formula  symmetry  case  method  result  experiment
Ho₃AsSeS  #44  -  r2SCAN+rVV10  width of the clear window above the lowest plasmon 0.03 eV; width of the hyperbolic range of photon energy 0.00 eV; chroma C* 40; lightness L* 46; redness a* 40; yellowness b* -4  -
Se₈S  #13  temperature: 600, bands: hse06, carriers: holes, doping: 19  strained cells' levels (r2SCAN, without spin-orbit coupling)  holes' deformation potential 1.0 eV  -
HgBr2  R-3m  -  HSE06 hybrid DFT  computed least direct gap 2.80 eV  HgBr2 (Cmc21): band gap 3.3 eV
TiGeO₄  #13  -  r2SCAN meta-GGA  shear modulus 119 GPa; Young's modulus 308 GPa  -
Cs₂K₄Pd₃C₆  #157  -  r2SCAN meta-GGA  shear modulus 14 GPa; Young's modulus 36 GPa  -
NbNiIr  #62  (210) face, NSP calculation  r2SCAN meta-GGA  work function 4.7 eV  -
BaAg2Se2  Pnma  (010) surface  r2SCAN+rVV10  ionization energy 4.7 eV  -
Zn₂AuGaSe₄  #121  -  r2SCAN meta-GGA  shear modulus 22 GPa; Young's modulus 60 GPa  -
LiVO₃ (lithium metavanadate)  #14  -  r2SCAN meta-GGA  bulk modulus 46 GPa  -
ScZrN₂  #166  -  r2SCAN meta-GGA  formation energy -2.1 eV/atom  -
Cd₂Ni₃TeO₈  #212  -  r2SCAN+U  net magnetic moment 0.0 μB/atom  -
K₂Au₃  #71  -  DFT (PBEsol)  density 8.41 g/cm³; states at Fermi level 0.22 per eV per atom  -
Ti₂Ni₂Sn  #136  (112) face, NSP calculation  r2SCAN meta-GGA  surface energy 1.9 J/m2  -
PbAs₂Po₄  #12  -  HSE06 hybrid DFT  computed band gap 0.3 eV  -
KTlIn2TeSe3  C2  temperature: 600, bands: hse06, carriers: electrons, doping: 19  perturbation theory (r2SCAN)  electronic permittivity, as AMSET was given it 7.4  -
NaCa2Y2AsS4  C2/m  -  r2SCAN+rVV10  bulk modulus 63 GPa  -